Simulation summary

crystal	symmetry	case	method	remark	result	lab value
VZrSe4	Pc	(010)-oriented surface, thickness t = 12.6 Å	PBEsol	-	work function Φ 5.24 eV	-
GeBi2Te4	R-3m	sheet, 2 layers	vdW-DF-cx	-	electron affinity (EA) 4.18 eV	-
Mg4SiGe	P4/mmm	-	LDA	-	modulus of rigidity (Hill average) 48.51 GPa; isotropic Young's modulus in the Voigt–Reuss–Hill (VRH) scheme 114.2 GPa; mixing energy relative to Mg2Si and Mg2Ge in the Fm-3m structure -0.064 meV per atom; Poisson's ratio (Voigt–Reuss–Hill average) 0.177; aggregate compressional wave velocity VP 6.882 km s⁻¹; transverse sound velocity vt of the polycrystalline aggregate 4.309 km s⁻¹	-
Ge3Si	P3m1	Al substituting for Ge (site 6 of 9), 1 in 27	r2SCAN	-	ΔE_sub 0.45 eV	-
CdMg3I8	-	free-standing 2D crystal	revTPSS	doubtful: it includes the strain energy of another functional's geometry	E_form -1.10 eV atom⁻¹	-
Bi2Pt2HfBa	R3m	-	PBEsol	-	V/N 27.0 Å³ per atom	-
Cr3InO4Cl4	Pmm2	free-standing 2D crystal, 2-layer	r²SCAN+rVV10	-	maximum local spin moment 2.494 μ_B	-
alpha-magnesium metal	-	-	PBEsol	doubtful	mean Fermi velocity ⟨vF⟩ 9.202 10⁵ m/s	-
AgCrSe2 (silver chromium diselenide)	R3m	(11-20)-oriented surface, thickness t = 5.6 Å	PBE	-	mean nearest-neighbor separation 2.486 Å; separation of the film's two opposite outermost atomic planes 4.078 Å; shortest nearest-neighbor distance 2.438 Å	-
Ag2Sr	Imma	(110)-oriented surface, thickness t = 6.2 Å	PBE	-	electronic DOS in a window of about ±0.2 eV centered on the Fermi energy 0.414 states/eV per atom	-
hexagonal cadmium(II) sulfide	-	-	PET-OMat-S (machine-learned potential)	-	V/N 26.2 Å³ per atom	volume 25.12 Å³/atom (diffraction)
Mg2SiGeAs4	I-4	-	r2SCAN	-	density 3.884 g/cm³; mean nearest-neighbor separation 2.432 Å; a-axis length 5.934 Å; cell parameter along the c axis 10.90 Å; mean interatomic distance between germanium and its 4 nearest neighbouring atoms 2.441 Å; mean interatomic distance between silicon and its 4 nearest neighbouring atoms 2.359 Å	-
SnGeS2Se2	P2/m	sheet, 2 layers	PBE+D3(BJ)	-	mean nearest-neighbor separation 2.524 Å; thickness d from the bottommost to the topmost atom 9.032 Å; average interlayer distance d 5.829 Å	-
In4AsP3	P-43m	-	PBE	-	a-axis length 6.002 Å	-
chalcopyrite zinc germanium diarsenide	-	Se at the As position (Se(As)), biaxial ε∥ = +3% on (001), doping level 1/16	r²SCAN+rVV10	doubtful: it includes the strain energy of another functional's geometry	ΔE_sub 0.31 eV	-
Sn2SbBr	P-6m2	(11-20) surface, 8.5 Å film	HSE06	-	work function Φ 4.30 eV	-